Calculated properties

compound & space group & case & functional & remark & result & measured \\
\hline
Pb3Sn2TiO9 & Pm & - & DFT (PBEsol) & - & conduction-band effective mass 0.44 m0 & - \\
Cu6Hg3As4S12 & R3, #146 & uniaxial strain ∥ [0001]: +1.5% & DFT-LDA & - & theoretical minimum direct energy gap 0.287 eV & - \\
Ge5Si3 & Pm & - & DFT (PBE) & - & theoretical bandgap 0.24 eV & - \\
silver indium tungstate & P2/c, #13 & -2.4% (001) biaxial strain & r2SCAN meta-GGA & - & theoretical bandgap 2.06 eV & AgInW2O8 (P2/c): band gap 3.12 eV (nanostructure, UV-vis diffuse reflectance) \\
m-hafnium dioxide & - & +2% (001) biaxial strain & DFT (PBE) & - & volume per atom 12.1 Å³ per atom & unstrained HfO2 (P21/c): volume 11.53 Å³/atom (diffraction) \\
AuGa & Pnma, #62 & - & r2SCAN meta-GGA & - & volume per atom 17.7 Å³ per atom & volume 17.14 Å³/atom (diffraction) \\
beta-YDS & - & - & r2SCAN+rVV10 & - & G_Hill 61.43 GPa; VRH-averaged elastic modulus E 162.1 GPa; total-energy difference E − E_P21/m -3.43 meV atom⁻¹; ν_VRH 0.319; longitudinal wave velocity of the polycrystalline aggregate 7.571 km s⁻¹ & shear modulus 65 GPa, Young's modulus 188 GPa (beta (type C), ceramic, 300 K, nanoindentation), Poisson's ratio 0.32 \\
Zn2SiGeP4 & Pc, #7 & (010)-plane biaxial strain: +3.6%, cell clamped out of plane & r2SCAN meta-GGA & - & theoretical bandgap 1.16 eV & - \\
GaBiO3 & R-3c, #167 & - & HSE06@PBE & - & theoretical bandgap 3.59 eV & - \\
Ag2HgSn & F-43m, #216 & - & DFT (PBEsol) & - & volume per atom 20.2 Å³ per atom & - \\
antiferroelectric orthorhombic lead hafnate & - & uniaxial strain ∥ [010]: -1% & DFT (PBE) & - & lattice parameter along the a axis 5.919 Å; b-axis lattice constant 11.66 Å; c 8.261 Å; mass density 10.11 g/cm3; average nearest-neighbor distance 2.163 Å; shortest Hf–neighbor distance in the first coordination shell 2.043 Å & PbHfO3 (Pbam): a = 5.84, b = 11.706, c = 8.175 Å (powder neutron diffraction, on the paper's own axes) \\
GaAl3As4 & Amm2 & -1.5% uniaxial strain along [100] & DFT (PBEsol) & doubtful & directionally averaged long-wavelength refractive index 3.229 & Al0.75Ga0.25As (alloy, F-43m): refractive index 3.08 (film, at 1310 nm, m-line grating coupling) \\
HfTaNbC3 & P-3m1, #164 & P-3m1 ordering, 33% unlike pairs & PET-OMat-S (machine-learned potential) & - & polycrystalline transverse sound velocity 3.949 km s⁻¹; Debye temperature from elastic constants 573.9 K & - \\
NaNbO3 & R3m & - & HSE06@PBE & - & theoretical minimum direct energy gap 5.084 eV & NaNbO3 (Pbcm): smallest direct gap 4.45 eV (295 K, spectroscopic ellipsometry) \\
sellaite (magnesium fluoride) & - & Pnnm before geometry optimization & DFT-LDA & - & lowest optical-branch frequency at the BZ center (negative for an imaginary mode) 74.25 cm^-1; mean electronic dielectric constant ε∞ 2.012; directionally averaged long-wavelength refractive index 1.419; ne − no 0.012 & electronic permittivity 1.9 (rutile), refractive index 1.38 (tetragonal, anisotropic), size of the birefringence 0.012 (single crystal, green light, optically positive) \\
niobia & I4/mmm, #139 & - & DFT (PBE) & doubtful: it includes the strain energy of another functional's geometry & ΔHf -2.61 eV/atom & Nb2O5 (phase not stated): formation enthalpy -1901.6 kJ/mol (298 K) \\